Calculated properties

MgZr3CN3 (space group Pm-3m) | DFT (r2SCAN) | ΔR between polarizations at 555 nm: 0 points
Ba2IrH5 (space group P4/nmm) | DFT (r2SCAN) | bulk modulus K: 39 GPa
Zn2PtO4 (space group Imma) | r²SCAN's harmonic phonons | fixed-lattice zero-point renormalisation (ZPR) of the bandgap using r2SCAN phonons: -218 meV | fixed-cell band-gap renormalisation at 300 K using r2SCAN phonons: -262 meV
rhombohedral elemental antimony | optB86b-vdW | average volume per atom: 31.0 Å^3/atom [experimental value: volume = 29.99 Å³/atom (78 K, diffraction)]
Cs2LiPO4 (space group Cmc21) | DFT (r2SCAN) | bulk modulus K: 33 GPa
ThCu2Si2 (space group I4/mmm) | DFT (r2SCAN) | average volume per atom: 16.5 Å^3/atom
WCl2F (space group Cmcm) | r²SCAN+U+rVV10 | average volume per atom: 22.6 Å^3/atom
Ba2ZnTeO6 (space group Fm-3m), temperature: 300, bands: hse06, carriers: electrons, doping: 19 | r²SCAN's bands fitted to HSE06's (with spin-orbit coupling) | E_CBM − E_VBM of the bands used (HSE06+SOC): 2.75 eV
Rb2ZnGeTe4 (space group C2/c) | hybrid DFT (HSE06) | theoretical band gap Eg: 1.23 eV
Hg3V2O6 (space group P-1), carriers: holes | HSE06 with spin-orbit coupling where it matters, at 300 K | HSE06 density-of-states hole mass mdh: 3.07 m0
Ra3Sn (space group Pnma) | DFT (r2SCAN) | mass density: 5.98 g/cm^3 | energy above the convex hull of competing phases: 74 meV per atom | cohesive energy of the solid: 2.31 eV atom⁻¹ | DOS at the Fermi level: 0.38 per eV per atom
YPtAsO6 (space group P312), temperature: 300 | Boltzmann equation in PET-MAD, on a structure that the potential relaxed and DFT didn't | average lattice thermal conductivity at 300 K from the Boltzmann transport equation with a machine-learned potential: 14.81 W/mK | κph at 300 K along the most thermally conductive direction, from the BTE using a machine learning potential (MLP): 17.72 W/mK | phonon thermal conductivity κph in the direction where it is lowest, from the Boltzmann equation with an ML potential at 300 K: 8.99 W/mK | lattice thermal conductivity anisotropy ratio κ_max/κ_min at 300 K (BTE, machine-learned potential): 1.97 | MLIP-BTE average κ_lat at 300 K with no isotope scattering: 14.86 W/mK | mean ratio of phonon linewidth to phonon frequency at 300 K from the Boltzmann equation with MLIP force constants: 0.75 %
BaPd3Ge2 (space group P6/mmm) | DFT (PBEsol) | modulus of rigidity: 31 GPa | modulus of elasticity: 84 GPa
Sb4O5F2 (space group P21/c), gap: HSE06, wavelength: 193, period: 100, width: 30, height: 150 | r²SCAN+D4 with the gap of HSE06, with independent particles | index of refraction of the film at 193 nm: 2.09 | k (film, λ = 193 nm): 1.03
boric oxide-II, temperature: 300 | Boltzmann equation in the hybrid HSE06 | direction-averaged lattice thermal conductivity κ_lat at 300 K from the HSE06 phonon BTE: 120.50 W/mK | smallest eigenvalue of the HSE06 κl tensor at 300 K: 108.6 W/mK | lattice thermal conductivity anisotropy ratio κ_max/κ_min at 300 K (BTE, HSE06): 1.17 | average fractional linewidth Γ/ω at T = 300 K from the HSE06 phonon BTE: 0.32 % | proportion of lattice thermal conductivity due to interband phonon tunnelling at 300 K (Boltzmann transport, HSE06): 0.29 % [experimental value: B2O3 (amorphous): thermal conductivity = 0.52 W/(m K) (298 K, hot-wire)]
(111)-oriented NbCuGaAl surface (space group Pmmm) | DFT (r2SCAN) | vacuum work function: 4.56 eV
TiTaNiAl5 (space group Pmm2) | DFT (r2SCAN) | ΔHf: -0.42 eV atom⁻¹
LiYGe2Se4 (space group Cm) | DFT (r2SCAN) | mass density: 4.91 g/cm^3 | energy above the convex hull of competing phases: 46 meV per atom | cohesive energy of the solid: 4.00 eV atom⁻¹
TlMnIBr2 (space group Pnma) | HSEsol | maximum local moment m_max: 4.53 μ_B | spontaneous magnetization: 0.00 T | E(lowest non-FM order) − E(FM): -2 meV per magnetic atom
KBa3Hf2Nb2O12 (space group R-3m) | r²SCAN+rVV10 (remark: the magnetic order is undecided) | net spin moment: 0.00 μB per atom
ScSbO4 (space group P21/c), temperature: 300 | Boltzmann equation in PET-MAD, on a structure that the potential relaxed and DFT didn't | average lattice thermal conductivity at 300 K from the Boltzmann transport equation with a machine-learned potential: 21.09 W/mK | κph at 300 K along the most thermally conductive direction, from the BTE using a machine learning potential (MLP): 23.55 W/mK | phonon thermal conductivity κph in the direction where it is lowest, from the Boltzmann equation with an ML potential at 300 K: 19.83 W/mK | lattice thermal conductivity anisotropy ratio κ_max/κ_min at 300 K (BTE, machine-learned potential): 1.19 | MLIP-BTE average κ_lat at 300 K with no isotope scattering: 21.18 W/mK | mean ratio of phonon linewidth to phonon frequency at 300 K from the Boltzmann equation with MLIP force constants: 1.05 %
KBa2HfTe5 (space group Cmcm) | r²SCAN+rVV10 | lowest plasma energy Ep over electric-field directions: 0.17 eV | intermediate-to-maximum principal plasma frequency ratio: 0.04 | solar-weighted absorptance of a planar surface: 65 % | light transmittance τv of a layer of thickness 200 nm under daylight illumination: 8 % | −ε1/ε2 at 555 nm: 0.00 | reflectance at 555 nm: 30 %
BiGeTe3 (space group P-31m) | r²SCAN+rVV10 | average volume per atom: 34.0 Å^3/atom
ZnAl2GeSb4 (space group I-42m), temperature: 600, bands: hse06, carriers: electrons, doping: 19 | perturbation theory (r²SCAN) | high-frequency dielectric constant used as input to AMSET: 13.7
(001)-oriented Nb9Bi surface (space group P4/mmm) | DFT (r2SCAN) | E_surf: 0.60 J/m2
GaSbO4 (space group P-421m) | r²SCAN+rVV10 | average volume per atom: 10.7 Å^3/atom
Ba6Sr3Pb3Cu6Sn6Sb2S32 (space group P1) | hybrid DFT (HSE06) | average volume per atom: 25.8 Å^3/atom
Ag2AuSn5P6 (space group P-3m1) | Boltzmann equation in r²SCAN | relative coherence contribution to the lattice thermal conductivity at 300 K (BTE, r2SCAN): 23.48 % | average phonon linewidth-to-frequency ratio at 300 K from the Boltzmann transport equation with r2SCAN: 7.33 %
Pb3AsF3 (space group P3m1) | HSE06 with spin-orbit coupling | Rashba contribution to the spin texture at the valence band edge (HSE06): 100 %
InAl4Bi2Sb3 (space group R3m) | r²SCAN+rVV10 | ΔHf: -0.12 eV atom⁻¹
(201)-oriented HfZrCu surface (space group C2/m) | DFT (r2SCAN) | E_surf: 1.99 J/m2
Sc3Ni2Os4 (space group C2/m) | DFT (r2SCAN) | average volume per atom: 15.5 Å^3/atom